Computed values

PBEsol predicts that Cu₂InAlTe₂Se₂ [P1] has a theoretical Eg (direct) of 0.363 eV.
r2SCAN+rVV10 predicts that Ca₂TeI₂ [R-3m] has a mass per unit volume of 4.154 g/cm3, an average nearest-neighbour interatomic distance of 3.137 Å, an a of 4.478 Å, a cell length c of 31.88 Å and an average nearest-neighbor distance at the 6-coordinate Ca site of 3.151 Å.
LDA predicts that Sc2ZrPd2Pt [Immm] has a density of states within about 0.4 eV of the Fermi energy of 0.590 states/eV per atom.
PET-OMAD-S (machine-learned potential) predicts that Mg₂ScPd₃ [P4/mmm] (+3% uniaxial strain along [110], other dimensions held) has a strain energy per atom of 7.070 meV/atom and a uniaxial stress (tension positive) of 4.525 GPa.
PBEsol gives InAu2AsS4 [P1] (at 2 GPa) an a of 6.239 Å, a cell length c of 6.193 Å, a mass per unit volume of 7.106 g/cm3, an average nearest-neighbour interatomic distance of 2.337 Å, a shortest bond length from As to its first coordination sphere of 2.293 Å and a largest As–ligand distance in the first coordination shell of 2.335 Å.
LDA gives TiPtS3Se [P3m1] (+1.6% biaxial strain in the (0001) plane) a volume of 18.6 Å^3/atom.
HSE06 predicts that Hg₂WO₄ [C2/c] has an ω_max(Γ) of the simulation cell of 940.0 cm-1.
rigid-ion Morse (force field) predicts that ilmenite-type MgGeO₃ [R-3] (-1.5% biaxial strain in the (10-10) plane) has a volume of 9.7 Å^3/atom. In the lab, unstrained MgGeO3 (R-3) shows a volume of 9.67 Å³/atom (diffraction).
PBEsol predicts that MgLu2N [P63/mmc] has a compression modulus of 74 GPa.
HSE06 predicts that ScY₃Ga₂N₆ [P3m1] (on the lattice of ScIn3Ga2N6) (remark: without LO-TO splitting) has a highest phonon wavenumber at q = 0 (without LO–TO splitting) of 782 cm-1.
r2SCAN gives Ba₃In₂O₅Se [P4/mmm] a formation energy from the elements of -2.34 eV per atom.
PET-OMAD-S (machine-learned potential) predicts that HgZn₄S₄Se [R3m] has a volume of 20.9 Å^3/atom.